Calculated properties

* TaTiV3W (R3m): RPA@r2SCAN mixing enthalpy with respect to R3̄m Ta₂V₃W and R3̄m Ti₂V₃W 1.530 meV/atom
* KTcO₃ (P2₁/m), (001) face, thickness t = 19.6 Å: HISS calculated minimum direct energy gap 3.464 eV
* TiCo4Ge6 (I-42m), (001) surface, 12.7 Å film: PBEsol E_vac − E_F 4.96 eV
* chalcopyrite silver gallium diselenide, Nb_Ga, substituted fraction x = 1/8: HSE06 (remark: doubtful: it includes the strain energy of another functional's geometry) substitution energy E_sub 0.88 eV
* MgSc₃Ni₈ (Cm): PBEsol DOS within ~0.4 eV of E_F 0.844 states/eV per atom
* LuRhSn (P31m), Rh_Sn⁰, periodic cell with 27 atoms: optB88-vdW DOS within ~0.4 eV of E_F 0.570 states/eV per atom
* Ni₃Pt₃Al₂ (Fmmm): optB88-vdW DOS within ~0.4 eV of E_F 0.814 states/eV per atom, DOS spin polarization near E_F -18.72 %, maximum spin magnetic moment on a single atom 0.358 μB
* Ta₅NbMo₆ (Immm): PBEsol Debye temperature from elastic constants 342.7 K
* Zr₈N₃O₂ (C2/m), (100) face, thickness t = 15.6 Å: MACE-MPA-0 (machine-learned potential) specific surface energy 1.47 J/m2
* PtAu₃ (P4/mmm): TM DOS within ~0.2 eV of E_F 0.400 states/eV per atom, avg. Fermi velocity v_F 8.222 10⁵ m/s
* Ga₅Al₂As₅Sb₂ (Cm), V_Sb⁰ (next to 3 Al and 1 Ga), 42-atom supercell, referenced to the pure elements: HSE06 (remark: doubtful: it includes the strain energy of another functional's geometry) E_form 3.06 eV
* CsVSSe2 (P-1), (010) surface, 13.1 Å film: r2SCAN ionisation energy 3.39 eV
* trisilver tetroxide (P2₁/c), (010) face, thickness t = 13.8 Å: r2SCAN E_vac − E_F 6.21 eV
* PtPd9Ag2 (P4/mmm), Cd substituting for Ag, 1 in 4: r2SCAN substitution energy E_sub -1.11 eV
* Si35C34O (P3): HSE06 (remark: doubtful) calculated E_LUMO − E_HOMO 0.617 eV
* WMoS₂Te₂ (Pm): TM (remark: doubtful) m_e* 0.87 m0
* SnHgSe₂ (R3m), freestanding sheet, 3L: r2SCAN+D3(BJ) (remark: doubtful) E_vac − E_F 4.26 eV
* Ti6GeSi2 (P-62m), (10-10) surface, 5.9 Å film: HSE06 calculated band gap 0.00 eV
* YCu₆Ge₂ (P4/mmm), V_Cu⁰ (14-fold site), periodic cell with 36 atoms: r2SCAN mean radial displacement of the defect's first coordination shell (positive outward) -0.035 Å, max. displacement of host atoms 0.088 Å
* B19 VPt: r2SCAN mean atomic volume 14.0 Å³ per atom; vs experiment: VPt (P4/mmm): volume 14.08 Å³/atom (diffraction)
* In₂Ga₂PSb₃ (P3m1): r2SCAN a-axis length 4.355 Å, cell parameter along the c axis 14.40 Å
* ZrPt6Zn5 (Cmmm): PET-OMAD-S (machine-learned potential) bulk elastic modulus 184 GPa
* Zn₃In₂Ge₃N₈ (Cmm2), O_N (next to 1 In and 3 Zn), substituted fraction x = 1/16: r2SCAN a-axis length 6.552 Å, unit cell dimension b 6.580 Å, cell parameter along the c axis 9.390 Å, average bond length at the dopant site (4 nearest neighbors) 2.054 Å, ΔV/V (per-atom volumes) 0.507 %
* TaNb2Si2 (P4/mbm), (100) surface, 13.4 Å film: PET-OMAD-S (machine-learned potential) specific surface energy 2.66 J/m2
* LaPt₂ZnSi (P4/nmm), Al_Zn, 12.5% Al doping: SG4 DOS within ~0.4 eV of E_F 0.697 states/eV per atom
* rhombohedral lanthanum cobalt oxide, Y_La, substituted fraction x = 1/8: LDA substitution energy E_sub 0.05 eV
* SrCu4Sn2 (I4/mcm): HSE06 calculated band gap 0.00 eV
* Y₈SnSb₃Te₄ (R3̄m), V_Y⁰ (next to 3 Sb and 3 Te), 32-atom supercell, referenced to the pure elements: PBEsol E_form 2.29 eV
* 2H-niobium(IV) selenide: rev-vdW-DF2 DOS within ~0.4 eV of E_F 0.738 states/eV per atom
* CoPdNi2 (R3m): EAM (force field) (remark: without LO-TO splitting) top zone-centre optical mode 292 cm-1
* perovskite SrHfS3 (Pnma), (100) surface, 3.5 Å film: HSE06 specific surface energy 0.92 J/m2
* NbPt₃Al₂ (P4/mmm), (101) face, thickness t = 8.2 Å: HSE06 DOS within ~0.2 eV of E_F 0.338 states/eV per atom